Compound & Symmetry & Case & Method & Remark & Result & experimental value \\
\hline
trigonal Sr3HfMn2O9 & P-3m1, no. 164 & - & PBE+U & - & max. atomic spin moment ms 3.030 μ_B & - \\
orthorhombic Pd8Ge3Si & Pmm2, no. 25 & at 4 gigapascals & WC & - & D(E) averaged from about 0.4 eV below to about 0.4 eV above EF 0.453 states/eV per atom & - \\
3C-silicon carbide & F-43m, no. 216 & ε_biax = -1.5% in the (110) plane & Vashishta (force field) & - & strain energy per atom 6.627 meV per atom; mean biaxial stress (tension positive) -6.916 GPa & - \\
rhombohedral Li2VBiO6 & R3, no. 146 & - & r²SCAN+rVV10 & - & calculated smallest valence-to-conduction band gap at the same k-point 1.615 eV & - \\
monoclinic HfTi2VO8 & Pm, no. 6 & under uniaxial strain of +1.6% in the [100] direction & BLYP & - & max. atomic spin moment ms 0.982 μ_B & - \\
Cd3Zn3STe5 & Cm & -0.5% biaxial strain in the (001) plane & DFT-LDA & - & average electron effective mass 0.08 m₀ & - \\
tetragonal Mn3NiN (manganese nickel nitride) & P-4m2, no. 115 & ε_biax = -1.2% in the (001) plane & DFT (PBEsol) & - & volume per atom 10.3 Å³ per atom & unstrained Mn3NiN (Pm-3m): volume 11.74 Å³/atom (diffraction) \\
monoclinic CoZnO2 & Cm, no. 8 & ε_biax = -2% in the (001) plane & DFT (PBEsol) & doubtful & D(E) averaged from about 0.4 eV below to about 0.4 eV above EF 0.441 states/eV per atom & - \\
orthorhombic CoAgSi2 & Pmc21, no. 26 & ε_biax = -1% in the (100) plane & DFT (PBEsol) & - & D(E) averaged from about 0.2 eV below to about 0.2 eV above EF 0.361 states/eV per atom; strain energy per atom 1.101 meV per atom & - \\
anti-K2NiF4-type Sr4Sb2O & - & - & DFT (PBE) & - & bulk modulus B0 41 GPa & - \\
LaPd2As2 & I4/mmm & +4.5% biaxial strain in the (001) plane & AM05 & - & D(E) averaged from about 0.2 eV below to about 0.2 eV above EF 0.339 states/eV per atom & - \\
tetragonal CsCaClI2 & P4/mmm, no. 123 & - & MACE-MPA-0 (machine-learned potential) & - & C44 7.07 GPa & - \\
Co3Fe & Pm-3m & - & DFT-LDA & - & D(E) averaged from about 0.2 eV below to about 0.2 eV above EF 1.303 states/eV per atom; mean carrier speed at the Fermi energy 2.822 10⁵ m/s; spin polarization near the Fermi level -45.43 %; max. atomic spin moment ms 2.501 μ_B & - \\
trigonal In3Ga2AlAs6 & P3m1, no. 156 & - & PET-OMat-S+D3(BJ) (machine-learned potential) & without LO-TO splitting & highest optical phonon frequency at Γ 352 cm^-1 & - \\
SnGeTe4 & - & nanosheet & DFT-LDA & - & D(E) averaged from about 0.2 eV below to about 0.2 eV above EF 0.659 states/eV per atom & - \\
hexagonal In2PBr & P-6m2, no. 187 & cell parameters taken from In2PCl & rev-vdW-DF2 & - & average nearest-neighbor distance 2.726 angstrom; ⟨d⟩ from the Br site to its 3 NNs 2.963 angstrom & - \\
Fe2Co3Pt3 & P-4m2 & +1.6% biaxial strain in the (001) plane, other dimensions held & AM05 & - & D(E) averaged from about 0.2 eV below to about 0.2 eV above EF 0.856 states/eV per atom; spin polarization near the Fermi level -49.21 %; max. atomic spin moment ms 2.964 μ_B; strain energy per atom 9.706 meV per atom; mean biaxial stress (tension positive) 7.638 GPa & - \\
hexagonal TaReSe4 & P-6m2, no. 187 & - & PBE+D3(BJ) & - & volume per atom 20.3 Å³ per atom & - \\
rhombohedral InGaNSb & R3m, no. 160 & - & MACE-MPA-0 (machine-learned potential) & - & volume per atom 22.2 Å³ per atom & - \\
tetragonal NaBiSSe & I41md, no. 109 & - & PET-OMAD-S+D3(BJ) (machine-learned potential) & - & ΔHf -0.79 eV atom⁻¹ & - \\
monoclinic SnGeSiN4 & Pm, no. 6 & ε_biax = -0.5% in the (100) plane & DFT (PBE) & - & cell parameter a 8.067 angstrom; lattice constant b 3.136 angstrom; cell length c 8.122 angstrom; density 5.013 g/cm3; average nearest-neighbor distance 1.839 angstrom; minimum distance from Si to its nearest neighbors 1.718 angstrom & - \\
cubic Fe (iron) & Fm-3m, no. 225 & - & DFT (PBEsol) & - & volume per atom 10.0 Å³ per atom & Fe (Im-3m): volume 11.73 Å³/atom (diffraction) \\
trigonal Pt3Ni4Ge3Si & P3m1, no. 156 & ε_biax = -0.8% in the (0001) plane & r2SCAN meta-GGA & - & volume per atom 14.2 Å³ per atom & - \\
monoclinic Al3In2As3Sb2 & Cm, no. 8 & - & DFT (PBEsol) & - & cell parameter a 14.15 angstrom; lattice constant b 4.272 angstrom; cell length c 10.43 angstrom; density 4.715 g/cm3; average nearest-neighbor distance 2.543 angstrom; ∠(a, c) of the conventional cell 119.5 degrees & - \\
alpha-tin & - & ε_biax = -0.5% in the (001) plane & PBE+D3(BJ) & - & volume per atom 35.7 Å³ per atom & unstrained Sn (Fd-3m): volume 34.19 Å³/atom (diffraction) \\
trigonal In2GaP3 & P3m1, no. 156 & - & GFN1-xTB (tight binding) & without LO-TO splitting & highest optical phonon frequency at Γ 356 cm^-1 & - \\
trigonal InY2AlN4 & P3m1, no. 156 & P3m1 ordering, 20% unlike pairs & DFT (PBEsol) & - & volume per atom 15.3 Å³ per atom & - \\
rhombohedral In3GaAs2Sb2 & R3m, no. 160 & - & r²SCAN+D3(BJ) & - & calculated band gap 0.00 eV & - \\
orthorhombic Ga3PSb2 & Imm2, no. 44 & -3.6% biaxial (010) strain at constant perpendicular cell length & r²SCAN+rVV10 & - & strain energy per atom 36.16 meV per atom; mean biaxial stress (tension positive) -6.675 GPa & - \\
tetragonal Ce2BiO2 & I4/mmm, no. 139 & - & DFT (PBEsol) & - & net magnetization 0.21 μB per atom & - \\
rhombohedral Ba2LaTaO6 & R-3, no. 148 & ε_biax = +1.5% in the (0001) plane & PET-OMAD-S (machine-learned potential) & - & lowest optical-branch frequency at the BZ center (negative for an imaginary mode) 89.46 cm^-1 & - \\
triclinic Ba3SrMo4O16 & P1, no. 1 & +1.5% biaxial (010) strain at constant perpendicular cell length & DFT (PBEsol) & doubtful & hole effective mass mh* harmonically averaged over directions 3.257 m₀ & - \\